r2SCAN+SOC run on PdPt5Ta4 (space group P4/mmm), on the lattice of V4Pt5Pd finished: density of states within about 0.2 eV of the Fermi level = 0.501 states/eV per atom
PBEsol+D3(BJ) run on carbon dioxide (CO2) (space group P42/mnm) finished: elastic constant C33 = 9.02 GPa, elastic constant C44 = 5.76 GPa, Poisson's ratio (Hill average) = 0.258; vs observed: CO2 (Pa-3): Poisson's ratio = 0.26 (80 K)
r2SCAN run on Cu2SnTe3 (space group Cc), Cc order finished: formation energy = -0.2 eV per atom; vs observed: Cu2SnTe3 (phase not stated): formation enthalpy = -118.7 kJ/mol, or -0.205 eV/atom (298 K, EMF)
PBEsol+DMFT run on FeS (space group P63/mmc) finished: largest lasting moment of a d shell in the paramagnet = 0.493 μB, largest instantaneous moment of a d shell = 1.731 μB, mass enhancement of the quasiparticles = 1.638